Computed values

At the PBEsol level, Al₅IrTi₂ [C222] shows a bulk modulus B0 of 139 GPa.
At the r2SCAN level, Ga₄AsSb₃ [P4̄m2] shows a bulk modulus B0 of 58 GPa.
According to PBEsol, RbSbTe₂ [R3m] has a bulk modulus B0 of 28 GPa.
According to SevenNet-l3i5 (machine-learned potential), YLuO₃ [P2/m] has a bulk modulus B0 of 145 GPa.
According to EAM (force field), Ag₃CuNi [Cm] has a bulk modulus B0 of 117 GPa.
According to PBEsol, Al₃ZnSc₂ [R3̄m] has a bulk modulus B0 of 92 GPa.
At the PET-MAD-S 1.6 (machine-learned potential) level, Zr₂HfTi [Cmmm] shows a bulk modulus B0 of 77 GPa.
According to PBEsol, ZnNa₂GeSe₄ [Pc] has a bulk modulus B0 of 21 GPa.
According to SevenNet-l3i5 (machine-learned potential), Ga₂Mo₃ZrC₂ [P3m1] has a bulk modulus B0 of 157 GPa.
At the r2SCAN level, AlAgMg₂S₄ [I4̄2m] shows a bulk modulus B0 of 65 GPa.
At the PBEsol level, Al₄GaBP₆ [Cm] shows a bulk modulus B0 of 93 GPa.
At the PBEsol level, D022-Ga₃Ti shows a bulk modulus B0 of 113 GPa.
At the PET-OMat-S (machine-learned potential) level, HgCaI₂ [R3̄m] shows a bulk modulus B0 of 4 GPa.
At the PET-OMAD-S (machine-learned potential) level, AgSbTe2 [R-3m] shows a bulk modulus B0 of 54 GPa. In experiments on AgSbTe2 (rocksalt (B1), disordered Ag/Sb, Fm-3m), the bulk modulus is 45 GPa (powder, 300 K, high-pressure X-ray diffraction).
At the PBEsol level, NaAlS2 [I-42d] shows a bulk modulus B0 of 36 GPa.
According to PBEsol, Ag₂Ru₄MoW [Amm2] has a bulk modulus B0 of 244 GPa.
According to PBEsol, Rh₂TiSc₃ [P4mm] has a bulk modulus B0 of 98 GPa.
According to PBEsol+SOC, Hg3AsClI2 [Pm] has a bulk modulus B0 of 13 GPa.
According to PBEsol, CuAuV₂ [P4mm] has a bulk modulus B0 of 191 GPa.
According to PBEsol, PtSr₂O₄ [Imma] has a bulk modulus B0 of 98 GPa.
According to Stillinger-Weber (force field), Zn4Se3Te [P3m1] has a bulk modulus B0 of 76 GPa.
At the PET-MAD-S 1.6 (machine-learned potential) level, K3PbSe3 [C2/m] shows a bulk modulus B0 of 16 GPa.
According to PBEsol, LaAl [Pm3̄m] has a bulk modulus B0 of 55 GPa.
At the r2SCAN level, Ti2W [I4/mmm] shows a bulk modulus B0 of 146 GPa.
At the rVV10 level, TaReS3Se [P3m1] shows a bulk modulus B0 of 54 GPa.
At the PET-MAD-S 1.6 (machine-learned potential) level, Rb2Na2SeTe [P4mm] shows a bulk modulus B0 of 20 GPa.
According to PBEsol, chalcopyrite MgSiP₂ has a bulk modulus B0 of 76 GPa.
At the PBEsol level, Nb3VW2 [P3m1] shows a bulk modulus B0 of 227 GPa.
According to PET-OMat-S (machine-learned potential), CuTa₃ [P4/mmm] has a bulk modulus B0 of 181 GPa.
At the MACE-MPA-0 (machine-learned potential) level, FeNb₅ [Cmmm] shows a bulk modulus B0 of 194 GPa.
According to PET-OMat-S (machine-learned potential), AlInZn₃ [P6₃mc] has a bulk modulus B0 of 55 GPa.
According to PBEsol, Ag₃K₂CsSb₂ [R3̄m] has a bulk modulus B0 of 22 GPa.